First-principles data

We ran MACE-MPA-0 (machine-learned potential) on TiVCSi (R3m) and found that its volume per atom is 12.4 Å^3/atom.
When ordered In₀.₅Al₀.₅P (P4̄m2) (under uniaxial strain of -1% in the [001] direction) is calculated with GGA-PBEsol, the volume per atom is 22.7 Å^3/atom.
When Li2TeO4 (Cmcm) is calculated with revPBE (remark: doubtful: it includes the strain energy of another functional's geometry), the E_form is -1.29 eV atom⁻¹.
We ran GW (G0W0 from PBE) on Na₂S (sodium sulfide) (P4₂/mnm) (remark: doubtful: the k-mesh, or the interpolation on it, may be too coarse) and found that its theoretical min. direct gap is 2.731 eV.
We ran r2SCAN meta-GGA on cubic SrTiO3 (Pm-3m) and found that its bulk modulus B0 is 183 GPa. When it is measured, the bulk modulus is 177 GPa (cubic perovskite, 298 K).
We ran WC on hcp Cu (P6₃/mmc) (+2.4% biaxial strain parallel to (112̄0)) and found that its D(E) averaged from about 0.2 eV below to about 0.2 eV above EF is 0.328 states/eV per atom, its mean Fermi speed is 9.678 10⁵ m/s and its direction-averaged in-plane stress σip (positive for tension) is 5.320 GPa.
We ran GGA-PBE on K3NaCr2O8 (P-3m1) and found that its frequency of the lowest Γ-point optical mode (negative values denote imaginary frequencies) is 28.94 cm⁻¹, its mean electronic dielectric constant ε∞ is 2.725, its orientationally averaged refractive index in the long-wavelength limit is 1.651 and its birefringence (ne − no) is 0.011. In the lab, it shows a refractive index of 1.7361 (hexagonal, at 589 nm, along c).
We ran DFT-LDA on Li₂AsCl (P6̄m2) (under 2 GPa) (remark: doubtful) and found that its D(E) averaged from about 0.2 eV below to about 0.2 eV above EF is 0.090 states/eV per atom.
When Sn₃Pb₃Si₂ (tin lead silicide) (P3m1) is calculated with DFT-LDA, the theoretical bandgap is 0.00 eV.
When K₂Fe₃ZrF₁₂ (potassium iron zirconium fluoride) (R3̄m) is calculated with PBE+U, the volume per atom is 17.8 Å^3/atom.
We ran PET-MAD-S 1.6 (machine-learned potential) on rhombohedral Ni₃S₂ and found that its volume per atom is 13.1 Å^3/atom. In experiments on Ni3S2 (R32), the volume is 13.60 Å³/atom (diffraction).
We ran GGA-PBEsol on ordered Ta₃Ge₀.₅Si₀.₅ (Pm3̄) and found that its ν_VRH is 0.344, its longitudinal wave speed cL in a polycrystal is 4.539 km s⁻¹, its transverse wave speed cT in a polycrystalline solid is 2.212 km s⁻¹ and its Debye temperature derived from elastic moduli is 290.4 K.
When CoNi₃GeSi (P3m1) (fixed PdNi₃GeSi cell) is calculated with GGA-PBEsol, the D(E) averaged from about 0.2 eV below to about 0.2 eV above EF is 0.638 states/eV per atom, the polarization-averaged intraband plasma energy is 4.396 eV, the basal-plane Drude plasma energy ħω_p is 4.995 eV, the intraband plasma energy for polarisation parallel to the c axis is 2.841 eV, the product of resistivity and electron mean free path, averaged over directions is 11.17 10⁻¹⁶ Ω m² and the ρ0λ within the basal plane is 8.940 10⁻¹⁶ Ω m².
When rock-salt AgBr (Fm-3m) is calculated with GGA-PBEsol (remark: without LO-TO splitting), the maximum zone-center phonon frequency (no LO-TO splitting) is 89 cm⁻¹. Experiment gives it a highest zone-centre phonon of 79 cm⁻¹ (290 K, far-infrared reflection).
We ran GGA-PBE on wurtzite ZnTe (P63mc) (+0.5% biaxial strain in the (0001) plane) and found that its out-of-plane strain normal to (0001) is -0.254 %.
When B2 TiRu (Pm-3m) (at 4 GPa) is calculated with GGA-PBEsol, the a-axis lattice constant is 3.027 Å, the ρ is 8.915 g/cc, the avg. NN distance rNN is 2.622 Å, the minimum first-shell distance around Ru is 2.622 Å, the longest Ru–X distance (X = first-shell neighbor) is 2.622 Å and the relative volume change is -1.646 %. When TiRu (B2, Pm-3m) at ambient pressure is measured, a = 3.07 Å.
We ran HSE06@PBE on B1 CsF and found that its theoretical bandgap is 7.39 eV. Measurements on CsF (Fm-3m) find a band gap of 9.9 eV.
We ran GGA-PBEsol on VRuSi (vanadium ruthenium silicide) (F4̄3m) (fixed VNiSi cell) and found that its D(E) averaged from about 0.2 eV below to about 0.2 eV above EF is 1.335 states/eV per atom and its mean Fermi speed is 2.577 10⁵ m/s.
We ran r2SCAN meta-GGA on elpasolite Cs₂NaYF₆ (Fm3̄m) (remark: doubtful) and found that its directional harmonic mean hole mass ⟨1/mh*⟩⁻¹ is 8.778 m₀.
We ran HSE06 hybrid DFT on Zn₃Cu₅O₈ (zinc copper oxide) (P4mm) and found that its total magnetic moment per atom is 0.24 Bohr magnetons per atom.
When ordered MnS₀.₅Se₀.₅ (R3̄m) (magnetic moments reversed on every other (101̄0) plane) is calculated with RPBE, the total magnetic moment per atom is 0.00 Bohr magnetons per atom.
We ran GGA-PBEsol on B₈N₇P (Pm) (under uniaxial strain of -1.6% in the [010] direction) and found that its D(E) averaged from about 0.4 eV below to about 0.4 eV above EF is 0.016 states/eV per atom, its strain energy per atom is 4.028 meV/atom and its uniaxial stress (tension positive) is -12.01 GPa.
We ran GGA-PBEsol on WP (tungsten phosphide) (P6̄m2) and found that its volume per atom is 14.3 Å^3/atom. Experimentally, WP (Pnma) has a volume of 14.39 Å³/atom (diffraction).
When a 2D slab of MoSeTe (biaxial strain ε∥ = +4.8%) is calculated with GGA-PBE (remark: doubtful), the electron affinity (EA) is 4.79 eV.